Calculated properties

* VNaOH₃ (No. 2): PET-OMat-S (machine-learned potential) (remark: not the ground state) volume 10.9 Å³/atom
* rock-salt silicon carbide (No. 225): PBE volume 8.3 Å³/atom [measured: SiC (R3m): volume = 10.33 Å³/atom (diffraction)]
* WV7N8 (P-3m1): PBEsol volume 8.6 Å³/atom
* titanium mononitride: PBE volume 9.6 Å³/atom [measured: volume = 9.51 Å³/atom (diffraction)]
* TiZr₄N₅ (No. 166): SevenNet-l3i5 (machine-learned potential) volume 11.8 Å³/atom
* SnCs₄GeBr₁₂ (No. 166): SevenNet-0 (machine-learned potential) volume 38.6 Å³/atom
* NaCl-type tin(II) sulfide: MACE-MPA-0 (machine-learned potential) volume 25.1 Å³/atom [measured: volume = 24.39 Å³/atom (diffraction)]
* C49 hafnium disilicide (No. 63): r²SCAN volume 16.2 Å³/atom [measured: volume = 16.23 Å³/atom (diffraction)]
* zirconium titanate (No. 65): CHGNet 0.3.0 (machine-learned potential) volume 12.0 Å³/atom
* AlSc₃O₆ (No. 146): PBEsol volume 10.7 Å³/atom
* Mo₂SSeTe₂ (No. 156): r2SCAN+rVV10 volume 22.3 Å³/atom
* AlSc₂YN₄ (No. 139): PBEsol volume 11.4 Å³/atom
* W₃Ge₂Si₄ (No. 42): PBEsol volume 13.9 Å³/atom
* α-lithium gallium oxide (No. 166), uniaxial strain ε = -0.5% along [0001]: PW91 volume 9.3 Å³/atom [measured: unstrained LiGaO2 (Pna21): volume = 10.75 Å³/atom (diffraction)]
* SnGe (Pmma): r²SCAN volume 28.8 Å³/atom
* VTiHf₂O₈ (No. 3): MACE-MPA-0 (machine-learned potential) volume 12.9 Å³/atom
* NbTaN₂ (No. 25): PET-MAD-S 1.6 (machine-learned potential) volume 10.8 Å³/atom
* NbHfC₂ (No. 227): PBE volume 11.9 Å³/atom
* Mg2SnGeO6 (R3), -0.8% uniaxial strain along [1-100]: rigid-ion Morse (force field) volume 10.6 Å³/atom
* HoCoNiSb2 (P4/nmm): PBE volume 19.3 Å³/atom
* Co₂ScKO₆ (No. 123): PBEsol volume 10.1 Å³/atom
* Al₂GaN₃ (No. 8), ε_biax = -1.5% in the (010) plane: PBEsol volume 10.6 Å³/atom
* NbTaO₅ (No. 71), under 1.5 GPa pressure: AM05 volume 13.7 Å³/atom
* TiHf (No. 166): PBEsol volume 19.3 Å³/atom